Simulation summary

| Compound | Space group | System | Functional | Result | experimental value |
|---|---|---|---|---|---|
| W2Ga2Al2Si | C2/m | (112) surface | DFT (r2SCAN) | surface energy 1.60 J/m2 | - |
| magnesium sulfide (MgS) | #216 | - | DFT (r2SCAN) | bulk modulus 60 GPa | MgS (Fm-3m): bulk modulus 78.9 GPa |
| Zn2TiWN4 | #160 | - | DFT (r2SCAN) | density 8.27 g/cm³; cohesive energy 5.04 eV/atom | - |
| MgNb2Se4 | Pnnm | no spin | r2SCAN+rVV10 | volume 20.4 Å³/atom | - |
| CuBe2GaS4 | #82 | - | the RPA on formation and cohesion (on r2SCAN's orbitals) | formation energy by the RPA -1.03 eV per atom; cohesive energy by the RPA 3.94 eV per atom | - |
| LaSc2NbS6 | #2 | NM calculation | r2SCAN+rVV10 | density 4.09 g/cm³; cohesive energy 5.80 eV/atom; states at Fermi level 0.196 per eV per atom | - |
| KMn3CuAs3 | #99 | - | DFT (r2SCAN) | theoretical band gap 0.00 eV | - |
| TiRu2O6 | #139 | - | DFT (r2SCAN) | volume 9.2 Å³/atom | - |
| Mg2V3S5 | #12 | - | r2SCAN, with HSE06's ε∞ | highest vibration at Γ, with the longitudinal shift 397 cm⁻¹ | - |
| Cu2MoTe5 | #3 | - | r2SCAN+rVV10 | formation energy -0.09 eV/atom | - |
| 3R-AgScO2 | - | - | DFT (r2SCAN) | bulk modulus 137 GPa | - |
| Sr3Nb4O12 | #204 | - | DFT (r2SCAN) | density 5.37 g/cm³; energy above competing phases 2 meV/atom; cohesive energy 6.56 eV/atom; states at Fermi level 0.20 per eV per atom | - |
| Zn6In3GaAl2S15 | #157 | - | HSE06, on optB86b-vdW's cells | change in the HSE06 band gap for 1% of stretch in the plane -87 meV | - |
| Zn3O2Se | #4 | - | r2SCAN+rVV10 | volume 15.2 Å³/atom | - |
| MgZrSnO4 | #14 | - | r2SCAN+rVV10 | formation energy -2.83 eV/atom | - |
| CuInO(AsO4) | P21/c | - | r2SCAN+rVV10 | formation energy -1.43 eV/atom | - |
| LiFeV2O7 | Cc | - | r2SCAN+U | largest altermagnetic splitting 0.16 eV; mean altermagnetic splitting 0.032 eV; lead of the best altermagnetic order over the best other 0.4 meV per magnetic atom | - |
| paramontroseite vanadium dioxide | - | - | r2SCAN+U | largest atomic moment 0.80 μB; magnetisation 0.36 T; lead of parallel spins over the best other order 8 meV per magnetic atom | - |
| CsMn4AsTe3 | #38 | - | r2SCAN+rVV10 | bulk modulus 16 GPa | - |
| Al2Si2O5(OH)4 | #9 | - | r2SCAN+rVV10 | bulk modulus 56 GPa | Al2Si2O5(OH)4 (P1): bulk modulus 66.39 GPa (powder, synchrotron X-ray diffraction in a diamond anvil cell to 3 GPa) |
| V2MoO6 | #14 | - | r2SCAN+U | lead of the best altermagnetic order over the best other -10.8 meV per magnetic atom | - |
| LaBiO2 | P-1 | - | r2SCAN+rVV10 | formation energy -2.59 eV/atom | - |
| Sc3RhC4 | #71 | - | DFT (r2SCAN) | formation energy -0.61 eV/atom | - |
| MoSiO5 | #9 | - | r2SCAN+rVV10 | density 3.75 g/cm³; energy above competing phases 41 meV/atom; cohesive energy 6.04 eV/atom | - |